CdCuSb [F-43m] by PBEsol -> calculated band gap 0.0 eV
MgPbO2 [P4mm] by HSE06@PBE -> calculated band gap 2.6 eV
C$_2$SiTi [P6$_3$mc, hexagonal] by HSEsol -> calculated band gap 1.8 eV
ZrSiC2 [P63mc] by PBEsol -> calculated band gap 0.8 eV
LuO$_3$Y [P3m1, trigonal], under biaxial strain of +1.5% in the (0001) plane by HSE06@PBE -> calculated band gap 5.7 eV
GaInN$_2$ [P3m1, trigonal] by LAK -> calculated band gap 1.0 eV [measured: In0.5Ga0.5N (alloy, wurtzite, P63mc): band gap = 1.75 eV (film, 295 K, optical absorption)]
MoO$_{12}$W$_3$ [Cmmm, orthorhombic] by PBE (remark: doubtful: the gap is so narrow that the bands may be crossed or inverted) -> calculated band gap 0.1 eV
HfS$_8$Ti$_2$Zr [P3m1, trigonal] by PBE+D3(BJ) (remark: doubtful: the gap is so narrow that the bands may be crossed or inverted) -> calculated band gap 0.0 eV
kyanite (Al2SiO5) [P-1], +3% uniaxial strain along [001] by r2SCAN -> calculated band gap 6.4 eV [measured: unstrained Al2SiO5 (kyanite, P-1): band gap = 9.4 eV (300 K, normal-incidence specular reflectance)]
IrHf2NbO8 [Cmm2] by HSE06@PBE -> calculated band gap 2.2 eV
AgRb$_2$Sb [Cmcm, orthorhombic], under biaxial strain of -0.8% in the (100) plane by LDA -> calculated band gap 1.2 eV
Pb$_4$SSe$_3$ [P4/mmm, tetragonal], uniaxially strained by -3% along [001] by r2SCAN -> calculated band gap 0.5 eV
S$_4$WZr [P$\bar{6}$m2, hexagonal] by HSEsol -> calculated band gap 0.0 eV
Sc2RuAlO6 [I4/m] by HSE03 -> calculated band gap 0.0 eV
HgSTeZn [P3m1, trigonal], +1.5% biaxial strain parallel to (0001), zero out-of-plane strain by PBEsol -> calculated band gap 0.0 eV
Sn4SSe3 [Pm], +2% uniaxial strain along [001], other dimensions held by HSEsol -> calculated band gap 1.1 eV [measured: unstrained Sn4SSe3 (alloy, Pnma): band gap = 0.99 eV (77 K)]
C$_5$Nb$_2$Ta$_3$ [C2/m, monoclinic], uniaxially strained by +1% along [010] by LDA -> calculated band gap 0.0 eV
tungsten(IV) telluride, 2D sheet by HSE06@PBE -> calculated band gap 1.7 eV
Zr6BSnSi [P-6] by WC -> calculated band gap 0.0 eV
S$_2$WZr [Pmm2, orthorhombic] by PBE -> calculated band gap 0.0 eV
beta-trisilicon tetranitride [P6$_3$/m, hexagonal], under biaxial strain of +0.8% in the (11$\bar{2}$0) plane by PBEsol -> calculated band gap 4.0 eV [measured: unstrained Si3N4 (amorphous): band gap = 5.0 eV (stoichiometric)]
wurtzite gallium monoarsenide [P6$_3$mc, hexagonal] by GW (G₀W₀@PBE) -> calculated band gap 1.2 eV [measured: GaAs (phase not stated): band gap = 1.43 eV (near room temperature)]
Al$_7$MoPt$_3$W [P312, trigonal], under biaxial strain of -4.5% in the (11$\bar{2}$0) plane by PBE -> calculated band gap 0.0 eV
Ag$_2$GeH$_8$Zn [P3m1, trigonal] by MS2 -> calculated band gap 0.0 eV
Lu$_2$O$_7$Zr$_2$ pyrochlore by PBE0 -> calculated band gap 4.6 eV
Mo$_3$V [Cmmm, orthorhombic] by SCAN -> calculated band gap 0.0 eV
GaIn$_2$Te$_3$ [P$\bar{3}$m1, trigonal] by revPBE -> calculated band gap 0.0 eV
HfSi$_4$Ti$_3$ [Pm, monoclinic], under biaxial strain of -2% in the (001) plane by rSCAN -> calculated band gap 0.0 eV
C [Fd-3m] by PBE0@PBE -> calculated band gap 5.9 eV [measured: band gap = 5.45 eV (diamond, 298 K)]
AlGa$_2$InSb$_4$ [Pmm2, orthorhombic] by GW (G₀W₀@PBE) -> calculated band gap 0.7 eV
AlGa2PAs2 [Imm2] by GW (G₀W₀@PBE) -> calculated band gap 1.9 eV
AlIn$_2$N$_2$Sb [I$\bar{4}$m2, tetragonal] by HSE06 -> calculated band gap 0.0 eV